Calculated properties

## MgO8Ti4 [No. 166], +1% biaxial strain in the (0001) plane
GFN1-xTB (tight binding) results
volume: 10.0 Å³/atom

## LaNbO4 [P-4m2], at 12 GPa
DFT-PBEsol results
volume: 11.6 Å³/atom
experiment: LaNbO4 (C2/c) at ambient pressure: volume 13.85 Å³/atom (diffraction)

## CoMn [No. 221]
DFT-PBEsol results
volume: 11.1 Å³/atom

## CdHg2Te6Zn3 [No. 8]
SevenNet-l3i5+D3(BJ) (machine-learned potential) results
volume: 31.6 Å³/atom

## AgAu3O2 [No. 166]
DFT-PBEsol results
volume: 17.2 Å³/atom

## Cr [Im-3m]
DFT (LDA) results
volume: 10.8 Å³/atom
experiment: volume 11.99 Å³/atom (diffraction)

## AgCuGa2Se4 [No. 82], at 3 GPa
PET-OMAD-S (machine-learned potential) results
volume: 21.9 Å³/atom

## CuAu-ordered AlGaN2
revPBE results
volume: 11.6 Å³/atom